DFT results

Formula  Space group  System  Functional  Remark  Result  observed
Ag2ScGaSe2Te2  No. 5  -  GGA-PBEsol  doubtful  average ε∞ 9.585; n∞ (orientational average) 3.096  -
ordered Ta0.5Nb0.5W  No. 225  -  r²SCAN  without LO-TO splitting  top zone-centre optical mode 233 cm^-1  -
V5Si (vanadium silicide)  No. 65  at 4.5 GPa  HSE  -  frequency of the lowest Γ-point optical mode (negative values denote imaginary frequencies) 157.7 cm^-1  -
Tl3OI  No. 221  -  GGA-PBEsol  doubtful  frequency of the lowest Γ-point optical mode (negative values denote imaginary frequencies) -265.4 cm^-1  -
Cs2CdH4 (cesium cadmium hydride)  No. 139  -  OFR2  doubtful  harmonic mean of the directional hole effective masses 1.343 m_0  -
intermetallic Nb3Ir  No. 223  +1% biaxial strain in the (001) plane  MACE-MPA-0 (machine-learned potential)  -  strain energy 4.071 meV atom⁻¹; average in-plane normal stress (+ tensile, − compressive) 3.701 GPa  -
intermetallic ZrPd2  No. 139  -  WC  -  formation energy per atom -0.79 eV per atom  -
Ca3BrCl5  No. 38  -  optB88-vdW  -  electron band mass 0.95 m_0  -
intermetallic Ta2CrMn2Co  No. 12  -  vdW-DF-cx  -  near-Fermi-level density of states (DOS, window half-width ≈ 0.4 eV) 1.259 states/eV per atom  -
ordered GeS0.5Te0.5  No. 8  +1.5% biaxial strain in the (100) plane  GGA-PBEsol  -  longest Ge bond length in the first coordination shell 3.155 Å; perpendicular strain ε⊥ along the (100) normal -1.643 %  -
Ag2HgSnS4 (silver mercury tin sulfide)  No. 121  -1% uniaxial strain along [001]  r²SCAN  -  V/N 24.7 A^3/atom  -
L21 FeCo2Ga  -  +1.6% biaxial strain in the (001) plane  HSE03  -  calculated E_gap 0.00 eV  unstrained FeCo2Ga (Fm-3m): band gap = 0 eV (metallic, no gap)